orthorhombic ordered Ge₀.₅Si₀.₅O₂ [C222₁, no. 20] | HSE06@PBE | theoretical widest band gap in the vicinity of the Fermi level: 6.309 eV | theoretical energy gap between occupied and unoccupied states: 6.309 eV
cubic ordered GaAs₀.₇₅P₀.₂₅ [P4̄3m, no. 215] | DFT (PBE) | theoretical widest band gap in the vicinity of the Fermi level: 0.473 eV | theoretical energy gap between occupied and unoccupied states: 0.473 eV; vs lab value: GaAs0.75P0.25 (alloy, F-43m): band gap = 1.72 eV (film, photoluminescence)
orthorhombic ZnNa₂Br₄ [Pnma, no. 62] | PBEsol+D3 | theoretical widest band gap in the vicinity of the Fermi level: 4.053 eV | theoretical energy gap between occupied and unoccupied states: 4.053 eV
Ga5AlAs6 [P3m1] | DFT-LDA | theoretical widest band gap in the vicinity of the Fermi level: 0.356 eV | theoretical energy gap between occupied and unoccupied states: 0.356 eV
MgCdZn2S4 [R3m], Ga substituting for Zn (site 2 of 2), 1 in 8 | optB88-vdW | theoretical widest band gap in the vicinity of the Fermi level: 1.193 eV | theoretical energy gap between occupied and unoccupied states: 0.000 eV
monoclinic SnCdMg₂O₄ [Pm, no. 6], neutral vacancy on the oxygen sublattice (VO) (next to 1 Cd, 1 Mg and 2 Sn), supercell of 32 atoms | rev-vdW-DF2 | theoretical widest band gap in the vicinity of the Fermi level: 0.500 eV | theoretical energy gap between occupied and unoccupied states: 0.500 eV
trigonal H₂CdO₂ [P3̄m1, no. 164], neutral oxygen self-interstitial (Oᵢ), biaxial ε∥ = -1.6%, (0001) plane in the ordered lattice's basis, cell size 45 atoms | HSE06 hybrid DFT | theoretical widest band gap in the vicinity of the Fermi level: 3.207 eV | theoretical energy gap between occupied and unoccupied states: 3.207 eV; vs lab value: H2CdO2 (P-3m1): band gap = 4.45 eV (nanostructure, 40 nm, optical absorption)
Ruddlesden-Popper rubidium tetrachlorocadmate | DFT-LDA | theoretical widest band gap in the vicinity of the Fermi level: 2.951 eV | theoretical energy gap between occupied and unoccupied states: 2.951 eV
orthorhombic yttrium monoaluminate (YAlO₃) [Imma, no. 74], neutral aluminum on the yttrium site (AlY), supercell of 40 atoms | r2SCAN meta-GGA | theoretical widest band gap in the vicinity of the Fermi level: 4.953 eV | theoretical energy gap between occupied and unoccupied states: 4.953 eV
monoclinic sodium monosilicide (NaSi) [C2/c, no. 15] | HSE06@PBE | theoretical widest band gap in the vicinity of the Fermi level: 1.744 eV | theoretical energy gap between occupied and unoccupied states: 1.744 eV
BiSbTe₃, 2D form, +3% in-plane biaxial strain | r2SCAN meta-GGA | theoretical widest band gap in the vicinity of the Fermi level: 0.729 eV | theoretical energy gap between occupied and unoccupied states: 0.729 eV
willemite-II trisilicon tetranitride [I4̄3d, no. 220], silicon-site bismuth (BiSi), on 1 of 12 sublattice sites | DFT (PBEsol) (remark: doubtful: the moment doesn't fit the electron count, so bands are partly filled on this k-mesh) | theoretical widest band gap in the vicinity of the Fermi level: 1.693 eV | theoretical energy gap between occupied and unoccupied states: 0.000 eV; vs lab value: undoped Si3N4 (amorphous): band gap = 5.0 eV (approximate value)
GeSi2N4 [P21/m], Sb substituting for Si (site 1 of 2), 25% Sb | HSE06 hybrid DFT | theoretical widest band gap in the vicinity of the Fermi level: 0.839 eV | theoretical energy gap between occupied and unoccupied states: 0.653 eV | total magnetization of the cell: 0.997 Bohr magnetons | largest on-site spin moment: 0.299 Bohr magnetons
Sr2H3I [P-3m1], neutral H vacancy (12-fold site), 24-atom cell | r2SCAN meta-GGA | theoretical widest band gap in the vicinity of the Fermi level: 1.870 eV | theoretical energy gap between occupied and unoccupied states: 0.128 eV
W4SeTe7 [Pm] | optB88-vdW | theoretical widest band gap in the vicinity of the Fermi level: 0.756 eV | theoretical energy gap between occupied and unoccupied states: 0.756 eV
rhombohedral Zn₅Mg₂O₇ [R3m, no. 160], neutral zinc on the magnesium site (ZnMg) (site 1 of 2), supercell of 42 atoms | DFT (PBEsol) | theoretical widest band gap in the vicinity of the Fermi level: 1.104 eV | theoretical energy gap between occupied and unoccupied states: 1.104 eV